Calculated properties

Task: estimate the DFT (r2SCAN) result for Cd2H3F (space group Pn-3m).
Answer: formation enthalpy -0.25 eV per atom

Q: What does r²SCAN+D3(BJ) give for Ag7Au5In2Sn2 intermetallic (space group I-42m, tetragonal) (remark: doubtful: it includes the strain energy of another functional's geometry)?
A: The formation enthalpy is -0.07 eV per atom.

Q: What does DFT (PBE) give for ordered Sn0.5Si0.5C (space group P6_3mc, hexagonal)?
A: The formation enthalpy is 0.40 eV per atom.

Task: estimate the DFT (r2SCAN) result for chalcopyrite silver gallium sulfide (space group I-42d, tetragonal) (remark: doubtful: it includes the strain energy of another functional's geometry).
Answer: formation enthalpy -0.64 eV per atom
Measurements on it find a formation enthalpy of -302.8 kJ/mol (298 K, EMF).

Q: What does DFT (PBE) give for AgCuSn intermetallic (space group I4/mmm, tetragonal)?
A: The formation enthalpy is 0.04 eV per atom.

Q: What does PET-OMat-S (machine-learned potential) give for Co2Ta3Nb3S12 (space group P321)?
A: The formation enthalpy is -1.00 eV per atom.

Q: What does PBEsol+D3(BJ) give for Ag5CuSn2 intermetallic (space group Pmm2, orthorhombic) (remark: doubtful: it includes the strain energy of another functional's geometry)?
A: The formation enthalpy is -0.04 eV per atom.

Q: What does PET-MAD-S 1.6+D3(BJ) (machine-learned potential) give for ordered Mg0.5Zn0.5F2 (space group I4_1md, tetragonal)?
A: The formation enthalpy is -3.25 eV per atom.

Task: estimate the PET-OMAD-S (machine-learned potential) result for a 2D sheet of Bi4Sb2Te9.
Answer: formation enthalpy -0.17 eV per atom

Task: estimate the DFT (LDA) result for a 2D sheet of ordered Sb2Se1.5Te1.25S0.25.
Answer: formation enthalpy -0.12 eV per atom

Q: What does DFT (PBEsol) give for ordered AlAs0.75Sb0.25 (space group Pmm2, orthorhombic)?
A: The formation enthalpy is -0.33 eV per atom.

Task: estimate the DFT (PBE) result for ordered La3In4I0.5Cl0.5 (space group I4/m, tetragonal) (remark: doubtful: it includes the strain energy of another functional's geometry).
Answer: formation enthalpy -0.80 eV per atom

Task: estimate the DFT (r2SCAN) result for Sn2PbSi (tin lead silicide) (space group P2_1/m, monoclinic).
Answer: formation enthalpy 0.18 eV per atom

Q: What does DFT (PBEsol) give for CoNiGeSi (space group P2_1, monoclinic)?
A: The formation enthalpy is -0.43 eV per atom.

Q: What does PET-OMAD-S (machine-learned potential) give for ordered Mg0.5Cd0.5Al1.5In0.5S4 (space group R3m, rhombohedral)?
A: The formation enthalpy is -1.02 eV per atom.

Q: What does DFT (PBEsol) give for B2 AgSc?
A: The formation enthalpy is -0.30 eV per atom.
Measurements on it find a formation enthalpy of -52.5 kJ/mol.

Q: What does DFT (PBEsol) give for InGaAlSb3 (indium gallium aluminum antimonide) (space group Imm2, orthorhombic)?
A: The formation enthalpy is -0.09 eV per atom.

Q: What does PBE+D3(BJ) give for a 2D sheet of Hg2PI (space group R3m, rhombohedral) (layer count 1)?
A: The formation enthalpy is -0.05 eV per atom.

Q: What does PET-OMat-S (machine-learned potential) give for TaMoCN (space group P3m1, trigonal)?
A: The formation enthalpy is -0.43 eV per atom.

Q: What does PET-OMat-S (machine-learned potential) give for a 2D sheet of TaS2 (tantalum disulfide) (space group R-3m, rhombohedral) (layer count 1) (remark: doubtful: it includes the strain energy of another functional's geometry)?
A: The formation enthalpy is -1.04 eV per atom.

Task: estimate the PET-MAD-S 1.6 (machine-learned potential) result for ordered PbS0.5Se0.5 (space group R-3m, rhombohedral).
Answer: formation enthalpy -0.69 eV per atom

Task: estimate the PET-MAD-S 1.6 (machine-learned potential) result for InBGaAl2P5 (space group R3m, rhombohedral).
Answer: formation enthalpy -0.36 eV per atom

Q: What does PET-OMat-S (machine-learned potential) give for LaFe2P2 (lanthanum iron phosphide) (space group I4/mmm, tetragonal)?
A: The formation enthalpy is -1.01 eV per atom.

Task: estimate the DFT (PBEsol) result for TaNbRu2 (space group P4/mmm) (remark: doubtful: it includes the strain energy of another functional's geometry).
Answer: formation enthalpy -0.26 eV per atom